Formula	Space group	Case	Method	Remark	Result	measured
intermetallic NbFeIr6	P-6m2, #187	-	AM05	not the ground state; doubtful: it includes the strain energy of another functional's geometry	enthalpy of mixing ΔH_mix from the P63/mmc end members NbIr3 and FeIr3 31.39 meV per atom	-
W2SnS3Se3	Cm	-1.6% biaxial strain in the (001) plane	PET-OMat-S+D3(BJ) (machine-learned potential)	without LO-TO splitting	maximum zone-center phonon frequency (no LO-TO splitting) 356 cm⁻¹	-
D022 VNi3	-	(001) biaxial strain, ε = -0.75%	HSE06 hybrid DFT	without LO-TO splitting	maximum zone-center phonon frequency (no LO-TO splitting) 294 cm⁻¹	-
intermetallic Fe5Ni	P4/mmm, #123	under uniaxial strain of +1.5% in the [001] direction	DFT-LDA	not the ground state	density of states N(E) averaged over approximately EF ± 0.2 eV 0.902 states/eV per atom; spin polarization P close to the Fermi level -22.06 %; max. atomic spin moment ms 2.453 Bohr magnetons	-
intermetallic NbTa2Mo5	I4/mmm, #139	-	r2SCAN meta-GGA	-	crystal density 11.82 g/cm^3; mean NN distance 2.773 Å; a 6.403 Å; length of lattice vector c 6.403 Å; average distance from the Ta site to its 8 nearest neighbors 2.773 Å	-
Ga3AlSb4 (gallium aluminum antimonide)	Pm, #6	-	DFT (PBEsol)	-	mean atomic volume 28.7 Å3/atom	-
monoclinic HfO2	P2_1/c, #14	under uniaxial strain of -3.6% in the [100] direction	DFT (PBEsol)	without LO-TO splitting	maximum zone-center phonon frequency (no LO-TO splitting) 776 cm⁻¹	unstrained HfO2 (P21/c): highest zone-centre phonon = 773 cm⁻¹ (Raman scattering)
Lu2PdAg	P4/mmm	+1.5% uniaxial strain along [110], other dimensions held	WC	doubtful	density of states N(E) averaged over approximately EF ± 0.2 eV 0.574 states/eV per atom; average Fermi velocity 6.506 10⁵ m/s	-
Br7 Ca2 Cl1	P1, #1	-	r2SCAN+D4	doubtful: it includes the strain energy of another functional's geometry	enthalpy of mixing ΔH_mix from the P-1 end members CaCl4 and CaBr4 25.82 meV per atom	-
Sn2HfSiS2Se6	Cm	-	r2SCAN+D3(BJ)	-	crystal density 5.547 g/cm^3; mean NN distance 2.526 Å; a 25.51 Å; cell parameter along the b axis 3.636 Å; length of lattice vector c 6.517 Å; lattice parameter β (conventional cell) 103.5 deg	-
Mg2ZrTiN4 (magnesium zirconium titanium nitride)	P2/m, #10	-	DFT-LDA	-	hole eff. mass (directional harmonic avg.) 0.434 m_e	-
NaLiS	F-43m	-	MGGAC	doubtful	average electron effective mass 0.41 m_e	-
intermetallic Mg3RhGa2	Immm, #71	under uniaxial strain of +2% in the [100] direction	optB86b-vdW	-	density of states N(E) averaged over approximately EF ± 0.2 eV 0.450 states/eV per atom	-
intermetallic TaNbWMo	I4/mmm, #139	-	OFR2	-	formation enthalpy -0.12 eV/atom	-
B2 Cd1 O6 Si1	R-3, #148	-	SevenNet-0 (machine-learned potential)	-	mean atomic volume 9.5 Å3/atom	-
intermetallic TaMoIr2	I-4m2, #119	-	MS-B86bl	-	formation enthalpy -0.35 eV/atom	-